First-principles data

Ca$_{2}$IrO$_{6}$Pb in #14
functional: r2SCAN meta-GGA
computed band gap E$_{g}$: 0.39 eV

Co$_{3}$Ir$_{2}$MnTa$_{2}$ in #69
functional: r2SCAN meta-GGA
ΔE$_{f}$: -0.31 eV per atom

FeO$_{3}$Tm in #62
functional: HSE06 hybrid DFT
atomic volume: 10.9 Å³ per atom
lab value: volume 11.10 Å³/atom (diffraction)

AlCaF$_{7}$Mg in #74
functional: r2SCAN meta-GGA
atomic volume: 12.3 Å³ per atom

Bi$_{9}$Ca$_{6}$Cu$_{2}$Pr$_{3}$ in #147
functional: DFT (PBE)
D$_{calc}$: 6.84 g/cm^3
signed distance to the hull of all other phases (positive above): 75 meV atom⁻¹
density of states at the Fermi level: 0.55 per eV per atom

perovskite O$_{3}$TiY
functional: HSE06+D3
ΔE$_{f}$: -3.51 eV per atom

Ba$_{2}$O$_{4}$Si in #63
functional: r2SCAN meta-GGA
D$_{calc}$: 5.04 g/cm^3
cohesive energy: 6.05 eV per atom
lab value: Ba2O4Si (Pnma): density 5.4 g/cm³

AlAsH$_{2}$O$_{5}$ in #9
functional: r2SCAN+rVV10
net spin moment: 0.00 μ_B/atom